{"formula": "SnRh", "sg": "Pnma", "case": "ε_biax = -1.2% in the (100) plane", "xc": "r²SCAN", "cell parameter a [Å]": 5.903, "lattice parameter b [Å]": 3.858, "c-axis length [Å]": 6.528, "ρ [g/cc]": 9.902, "mean NN distance [Å]": 2.651, "shortest Rh nearest-neighbour distance [Å]": 2.651}
{"formula": "In7GaAs4Bi4", "sg": "Pm", "case": "[010] axis strained uniaxially by -0.5%", "xc": "r²SCAN", "cell parameter a [Å]": 7.822, "lattice parameter b [Å]": 4.482, "c-axis length [Å]": 15.03, "ρ [g/cc]": 6.429, "mean NN distance [Å]": 2.699, "shortest Bi nearest-neighbour distance [Å]": 2.729}
{"formula": "Cu4CaSbAs", "sg": "Cmmm", "case": "under an applied pressure of 12 GPa", "xc": "r²SCAN", "cell parameter a [Å]": 10.24, "lattice parameter b [Å]": 10.51, "c-axis length [Å]": 3.946, "ρ [g/cc]": 7.681, "mean NN distance [Å]": 2.499, "shortest Cu nearest-neighbour distance [Å]": 2.379}
{"formula": "Ni3Mo", "sg": "Pmmn", "case": "ε_biax = +2.4% in the (010) plane", "xc": "r²SCAN", "cell parameter a [Å]": 4.299, "lattice parameter b [Å]": 4.899, "c-axis length [Å]": 4.525, "ρ [g/cc]": 9.482, "mean NN distance [Å]": 2.444, "shortest Ni nearest-neighbour distance [Å]": 2.438, "expt.": "Ni3Mo (Pmmn): a = 4.228, b = 5.064, c = 4.448 Å (diffraction, on the paper's own axes)"}
{"formula": "MoSnS2Se2", "sg": "Pm", "case": "under an applied pressure of 4 GPa", "xc": "r2SCAN+rVV10", "cell parameter a [Å]": 5.459, "lattice parameter b [Å]": 3.475, "c-axis length [Å]": 6.570, "ρ [g/cc]": 5.823, "mean NN distance [Å]": 2.468, "shortest S nearest-neighbour distance [Å]": 2.287}
{"formula": "Zn3HgSSe3", "sg": "Cm", "xc": "r²SCAN", "cell parameter a [Å]": 13.43, "lattice parameter b [Å]": 4.025, "c-axis length [Å]": 7.040, "ρ [g/cc]": 5.901, "mean NN distance [Å]": 2.425, "conventional unit-cell parameter β [°]": 99.96}
{"formula": "SnHgAs2", "sg": "Cm", "xc": "r²SCAN", "cell parameter a [Å]": 7.541, "lattice parameter b [Å]": 4.366, "c-axis length [Å]": 7.460, "ρ [g/cc]": 6.736, "mean NN distance [Å]": 2.620, "conventional unit-cell parameter β [°]": 109.7}
{"formula": "MoMg3N3", "sg": "Cmcm", "xc": "r²SCAN", "cell parameter a [Å]": 8.396, "lattice parameter b [Å]": 8.685, "c-axis length [Å]": 4.415, "ρ [g/cc]": 4.351, "mean NN distance [Å]": 2.026}
{"formula": "C12H12O4", "sg": "C2/m", "case": "at 4.5 GPa", "xc": "r2SCAN+D3(BJ)", "cell parameter a [Å]": 11.79, "lattice parameter b [Å]": 5.758, "c-axis length [Å]": 5.974, "ρ [g/cc]": 1.804, "mean NN distance [Å]": 1.145, "shortest H nearest-neighbour distance [Å]": 1.075, "expt.": "C12H12O4 (C2/m): a = 13.58, b = 6.437, c = 5.895 Å (single crystal, 293 K, single-crystal X-ray diffraction, on the paper's own axes)"}
{"formula": "PtCoRuNb", "sg": "Pmmm", "case": "ε_biax = +3% in the (001) plane", "xc": "r²SCAN", "cell parameter a [Å]": 3.854, "lattice parameter b [Å]": 3.885, "c-axis length [Å]": 3.858, "ρ [g/cc]": 12.88, "mean NN distance [Å]": 2.727, "shortest Nb nearest-neighbour distance [Å]": 2.727}
{"formula": "TaMoIr2Co4", "sg": "Cmmm", "xc": "GGA-PBEsol", "cell parameter a [Å]": 7.275, "lattice parameter b [Å]": 7.413, "c-axis length [Å]": 3.700, "ρ [g/cc]": 14.93, "mean NN distance [Å]": 2.574, "shortest Co nearest-neighbour distance [Å]": 2.558}
{"formula": "CoAuO2", "sg": "P63/mmc", "case": "[0001] axis strained uniaxially by -2.25%", "xc": "HSE", "cell parameter a [Å]": 2.911, "ρ [g/cc]": 11.05, "mean NN distance [Å]": 1.943, "mean transverse normal strain [%]": 0.697}
{"formula": "NbZnAgO4", "sg": "I-4", "case": "ε_biax = +0.75% in the (001) plane", "xc": "HSE", "cell parameter a [Å]": 5.263, "c-axis length [Å]": 8.595, "ρ [g/cc]": 4.605, "mean NN distance [Å]": 1.940, "shortest Ag nearest-neighbour distance [Å]": 2.407, "longest Ag bond length in the first coordination shell [Å]": 2.407}
{"formula": "Zr4MoN4", "sg": "I4/m", "case": "+1.5% biaxial strain in the (001) plane", "xc": "r²SCAN", "cell parameter a [Å]": 7.177, "c-axis length [Å]": 4.566, "ρ [g/cc]": 7.299, "mean NN distance [Å]": 2.252, "shortest Zr nearest-neighbour distance [Å]": 2.248, "longest Zr bond length in the first coordination shell [Å]": 2.283}
{"formula": "rock-salt AlN", "xc": "HSE", "cell parameter a [Å]": 4.031, "ρ [g/cc]": 4.157, "mean NN distance [Å]": 2.015, "shortest Al nearest-neighbour distance [Å]": 2.015, "longest Al bond length in the first coordination shell [Å]": 2.015, "expt.": "a = 4.045 Å (rock-salt (B1), X-ray powder diffraction); AlN (wurtzite, P63mc): density 3.3 g/cm³ (298 K)"}
{"formula": "B20 RuGe", "sg": "P213", "xc": "r²SCAN", "cell parameter a [Å]": 4.857, "ρ [g/cc]": 10.07, "mean NN distance [Å]": 2.451, "minimum nearest-neighbour distance for Ru [Å]": 2.451, "expt.": "a = 4.846 Å (FeSi type, x-ray diffraction)"}
{"formula": "SnGe11", "sg": "C222", "xc": "r²SCAN", "cell parameter a [Å]": 5.753, "lattice parameter b [Å]": 17.25, "c-axis length [Å]": 5.753, "ρ [g/cc]": 5.338, "mean NN distance [Å]": 2.476}
{"formula": "In6S7", "sg": "P21/m", "case": "-2.25% biaxial strain in the (010) plane", "xc": "r²SCAN", "cell parameter a [Å]": 8.962, "lattice parameter b [Å]": 3.970, "c-axis length [Å]": 16.98, "ρ [g/cc]": 5.132, "mean NN distance [Å]": 2.588, "shortest In nearest-neighbour distance [Å]": 2.509, "expt.": "In6S7 (P21/m): a = 9.088 Å (on the paper's own axes)"}
{"formula": "C8H8N2O2", "sg": "C2/c", "xc": "r2SCAN+D3(BJ)", "remark": "doubtful", "cell parameter a [Å]": 9.954, "lattice parameter b [Å]": 10.89, "expt.": "a = 10.186, b = 11.051, c = 7.654 Å (133 K, on the paper's own axes)"}
{"formula": "Ni4CaSrF12", "sg": "C2/m", "case": "ε_biax = +1% in the (001) plane", "xc": "HSE", "cell parameter a [Å]": 11.54, "lattice parameter b [Å]": 9.196, "c-axis length [Å]": 5.208, "ρ [g/cc]": 4.002, "mean NN distance [Å]": 2.047, "shortest F nearest-neighbour distance [Å]": 1.994}
{"formula": "Zn8S5Se2Te", "sg": "P3m1", "xc": "r²SCAN", "cell parameter a [Å]": 3.922, "c-axis length [Å]": 25.67, "ρ [g/cc]": 4.704, "mean NN distance [Å]": 2.369, "shortest S nearest-neighbour distance [Å]": 2.326, "longest S bond length in the first coordination shell [Å]": 2.379}
{"formula": "PtCo8Nb3", "sg": "P3m1", "case": "under an applied pressure of 9 GPa", "xc": "r²SCAN", "cell parameter a [Å]": 4.689, "c-axis length [Å]": 7.709, "ρ [g/cc]": 10.70, "mean NN distance [Å]": 2.451, "shortest Pt nearest-neighbour distance [Å]": 2.726, "longest Pt bond length in the first coordination shell [Å]": 2.847}
{"formula": "In2AuNi3", "sg": "P6/mmm", "case": "ε_biax = -0.8% in the (0001) plane", "xc": "r²SCAN", "cell parameter a [Å]": 5.100, "c-axis length [Å]": 4.388, "ρ [g/cc]": 10.12, "mean NN distance [Å]": 2.581, "shortest Au nearest-neighbour distance [Å]": 2.550, "longest Au bond length in the first coordination shell [Å]": 2.550}
{"formula": "InBi3S6", "sg": "R3m", "case": "under an applied pressure of 1 GPa", "xc": "r2SCAN+D3(BJ)", "cell parameter a [Å]": 3.941, "c-axis length [Å]": 54.51, "ρ [g/cc]": 6.349, "mean NN distance [Å]": 2.708, "shortest In nearest-neighbour distance [Å]": 2.547, "longest In bond length in the first coordination shell [Å]": 2.831}
{"formula": "MnK2GeF6", "sg": "R-3", "case": "ε_biax = +1% in the (0001) plane", "xc": "HSE", "cell parameter a [Å]": 6.170, "c-axis length [Å]": 14.57, "ρ [g/cc]": 3.316, "mean NN distance [Å]": 2.262, "shortest F nearest-neighbour distance [Å]": 2.127, "longest F bond length in the first coordination shell [Å]": 2.237}
{"formula": "GaB2As3", "sg": "P63mc", "case": "-1% biaxial strain in the (0001) plane", "xc": "r²SCAN", "cell parameter a [Å]": 3.529, "c-axis length [Å]": 18.05, "ρ [g/cc]": 5.393, "mean NN distance [Å]": 2.134, "shortest As nearest-neighbour distance [Å]": 2.076, "longest As bond length in the first coordination shell [Å]": 2.426}
{"formula": "sigma-AlTa2", "sg": "P42/mnm", "case": "ε_biax = +3.6% in the (110) plane", "xc": "r²SCAN", "cell parameter a [Å]": 9.966, "c-axis length [Å]": 5.383, "ρ [g/cc]": 12.10, "mean NN distance [Å]": 2.698, "shortest Ta nearest-neighbour distance [Å]": 2.658, "longest Ta bond length in the first coordination shell [Å]": 3.448, "expt.": "unstrained AlTa2 (Nb2Al type, P42/mnm): a = 9.828, c = 5.232 Å; unstrained AlTa2 (P42/mnm): density 12.774 g/cm³ (X-ray)"}
{"formula": "MgCd2SnO4", "sg": "Imm2", "xc": "r²SCAN", "cell parameter a [Å]": 5.705, "lattice parameter b [Å]": 5.861, "c-axis length [Å]": 8.158, "ρ [g/cc]": 5.258, "mean NN distance [Å]": 2.084, "shortest Mg nearest-neighbour distance [Å]": 2.006}
{"formula": "NaP3O8", "sg": "C2/m", "case": "[001] axis strained uniaxially by -3%", "xc": "HSE", "cell parameter a [Å]": 7.577, "lattice parameter b [Å]": 4.846, "c-axis length [Å]": 7.259, "ρ [g/cc]": 3.041, "mean NN distance [Å]": 1.602, "shortest P nearest-neighbour distance [Å]": 1.460}
{"formula": "Al2Nb3", "sg": "P4/mbm", "case": "under an applied pressure of 20 GPa", "xc": "r²SCAN", "cell parameter a [Å]": 6.778, "c-axis length [Å]": 3.365, "ρ [g/cc]": 7.147, "mean NN distance [Å]": 2.516, "shortest Al nearest-neighbour distance [Å]": 2.403, "longest Al bond length in the first coordination shell [Å]": 2.678}
{"formula": "V2Se", "sg": "P4/nmm", "case": "+0.8% uniaxial strain along [001]", "xc": "r2SCAN+D3(BJ)", "cell parameter a [Å]": 3.129, "c-axis length [Å]": 9.563, "ρ [g/cc]": 6.416, "mean NN distance [Å]": 2.537, "shortest Se nearest-neighbour distance [Å]": 2.504, "longest Se bond length in the first coordination shell [Å]": 2.626}
{"formula": "Zr2Hf3N4", "sg": "C2/m", "xc": "r²SCAN", "cell parameter a [Å]": 10.59, "lattice parameter b [Å]": 3.198, "c-axis length [Å]": 7.929, "ρ [g/cc]": 10.95, "mean NN distance [Å]": 2.224, "conventional unit-cell parameter β [°]": 119.1}